* YIn3N4 (space group Cm): r²SCAN+rVV10 volume 16 Å³/atom
* K2CdTe2 (space group Ibam), neutral Cd vacancy: r²SCAN+rVV10 change of the net moment by a vacancy 0.00 μB
* cubic Gd₃AlO (space group No. 221): r²SCAN+rVV10 bulk modulus 87 GPa
* weberite-type Ho₃TaO₇: r2SCAN meta-GGA (remark: 4f moments left out) net magnetic moment 0.0 μB/atom
* (H3O)4AgHfF12 (space group P-1): r²SCAN+rVV10 (remark: the magnetic order is undecided) net magnetic moment 0.0 μB/atom
* tetragonal CdMoTeO₆ (space group No. 113): r²SCAN+U+rVV10 volume 14 Å³/atom; vs expt.: volume = 14.07 Å³/atom (293 K, diffraction)
* monoclinic Sr₂GaIrO₆ (space group No. 12), neutral O monovacancy (VO): r2SCAN meta-GGA change of the net moment by a vacancy -2 μB
* PuMnGe (space group Pmn21): r2SCAN meta-GGA density 10.22 g/cm³, energy above competing phases -40 meV/atom, cohesive energy 4.00 eV/atom, states at Fermi level 0.55 per eV per atom
* monoclinic Ti₇GeO₁₆ (space group No. 7): r2SCAN meta-GGA volume 10 Å³/atom
* orthorhombic Sc₅Sn (space group No. 65), (010) surface plane: r2SCAN meta-GGA adsorption energy of whole N2 in r2SCAN -4.44 eV
* tetragonal Cu₂CN₂ (space group No. 139): r2SCAN meta-GGA net magnetic moment 0.0 μB/atom
* orthorhombic Rb₂Pt(CN)₄ (space group No. 74): r²SCAN+rVV10 shear modulus 7 GPa, Young's modulus 18 GPa
* tetragonal YAg₆Si₂ (space group No. 123): r2SCAN meta-GGA formation energy -0.2 eV/atom
* tetragonal DyPt₂Ge₂ (space group No. 139): r2SCAN meta-GGA (remark: 4f moments left out) net magnetic moment 0.0 μB/atom
* hexagonal CaB₂C₆ (space group No. 191), (0001) surface plane: r2SCAN meta-GGA (remark: on (0001), next to B and Ca) barrier to splitting gaseous H2 in r2SCAN 0.238 eV, barrier to splitting adsorbed H2 in r2SCAN 0.45 eV, transition-state energy for splitting H2 in r2SCAN 0.24 eV, energy of H2's fragments side by side in r2SCAN 0.10 eV
* tetragonal Zr₃Te₂ (space group No. 139): r²SCAN+rVV10 formation energy -0.8 eV/atom
* rhombohedral PdPtTe₃ (space group No. 166): r²SCAN+rVV10 bulk modulus 64 GPa
* rhombohedral In₃Te₂ (space group No. 166), (011̄5) surface plane: r²SCAN+rVV10 work function 4.3 eV
* cubic KBaBiWO₆ (space group No. 216): DD-r²SCANH with spin-orbit coupling calculated band gap 3.0 eV
* Ti2GaN (space group P63/mmc): r2SCAN meta-GGA shear modulus 121 GPa, Young's modulus 294 GPa
* NbMn2 (space group P63/mmc): r2SCAN meta-GGA volume 15 Å³/atom
* hexagonal TiCrAs (space group No. 189): r2SCAN meta-GGA volume 15 Å³/atom
* HfPtSi (space group Pnma): DFT (PBEsol) shear modulus 111 GPa, Young's modulus 282 GPa
* monoclinic Sr₃La₄O₉ (space group No. 9): r2SCAN meta-GGA formation energy -3.4 eV/atom